PtO2, 2D form, under an in-plane biaxial strain of +0.8% by PW91 => electron affinity 5.63 eV
monoclinic Sn2GeSi3N8 [Pm, monoclinic], +2.4% strain applied along the [001] axis by DFT-PBE => volume 12.8 Å³/atom
monoclinic Pt4S3Se3Te2 [Pm, monoclinic], +0.8% strain applied along the [010] axis by DFT (r2SCAN) => density of states within about 0.4 eV of the Fermi level 0.189 states/eV per atom
tetragonal FeNi2Ge [P4/mmm, tetragonal], (001) in-plane biaxial strain of -2% by DFT (r2SCAN) (remark: not the ground state; doubtful) => energy relative to the unstrained cell 7.873 meV/atom, mean in-plane stress, positive in tension -6.088 GPa
hexagonal Ba3PbNb2O9 [P6_3/mmc, hexagonal] by HSE06@PBE => calculated band gap 3.89 eV
hexagonal Cd2Cl3Br [P-6m2, hexagonal] by DFT-PBEsol => density 3.780 g/cm³, mean distance to the nearest neighbour 2.552 Å, lattice constant a 4.515 Å, lattice constant c 10.23 Å, mean distance from the Cd site to its 5 nearest neighbours 2.587 Å
tetragonal In2PAs [P-4m2, tetragonal] by DFT-PBEsol => volume 26.8 Å³/atom
KSbSe2 [P2/c], +4.5% uniaxial strain along [001], other dimensions held by DFT-PBE => calculated smallest direct gap 1.304 eV
tetragonal WMoO6 [P4/mmm, tetragonal] by DFT (r2SCAN) (remark: doubtful) => mean electron effective mass 0.24 m_e
orthorhombic Zn3Al2Ge3N8 [Cmm2, orthorhombic], (001) in-plane biaxial strain of +2.25% by DFT-PBE => density of states within about 0.4 eV of the Fermi level 0.020 states/eV per atom
TeMoO6, 2D form by DFT (LDA) (remark: doubtful) => work function 9.62 eV
orthorhombic Ga2B2N3P [Pmm2, orthorhombic], under 8 GPa by PBE+D3(BJ) => volume 10.2 Å³/atom
enargite Cu3AsS4 by vdW-DF2 => volume 21.0 Å³/atom; vs lab value: volume = 18.27 Å³/atom (diffraction)
trigonal GeC [P3m1, trigonal], (0001) in-plane biaxial strain of -1.5% by PBEsol+D3(BJ) => volume 11.6 Å³/atom
Mg2SSe [P-4m2], +1.6% uniaxial strain along [001], other dimensions held by DFT-PBEsol => lowest optical phonon at the zone centre (negative if imaginary) 97.92 cm⁻¹, mean electronic relative permittivity 4.436, long-wavelength refractive index (mean over directions) 2.106, birefringence (extraordinary less ordinary index) 0.002
rhombohedral Sc2BiAlO6 [R3, rhombohedral] by MACE-MPA-0 (machine-learned potential) => bulk modulus 144 GPa
YNdO3 [P3m1], at 8 GPa by DFT-PBE => change in volume -5.593 %
rock-salt HfN [Fm-3m, cubic] by PBE+SOC => formation energy -1.65 eV/atom; vs lab value: formation enthalpy = -374 kJ/mol, or -1.94 eV/atom (298 K)
cubic CsRbTiCl6 [F-43m, cubic] by DFT-PBE => formation energy -1.86 eV/atom
trigonal Sn5Si3 [P3m1, trigonal], (0001) in-plane biaxial strain of -1.5% by GFN1-xTB (tight binding) => energy relative to the unstrained cell 3.233 meV/atom, mean in-plane stress, positive in tension -1.112 GPa
rhombohedral LaYAl2O6 [R32, rhombohedral] by GW (G0W0@PBE) => calculated smallest direct gap 6.941 eV
Zn3PSb [Pmm2] by MACE-MPA-0 (machine-learned potential) => volume 21.9 Å³/atom
trigonal SnSi5C6 [P3m1, trigonal], -4.5% [0001] uniaxial strain, lateral dimensions fixed by r2SCAN+D3(BJ)-ATM => energy relative to the unstrained cell 39.98 meV/atom, uniaxial stress, positive in tension -26.28 GPa
half-Heusler HfNiSn by optB88-vdW => lowest optical phonon at the zone centre (negative if imaginary) 162.3 cm⁻¹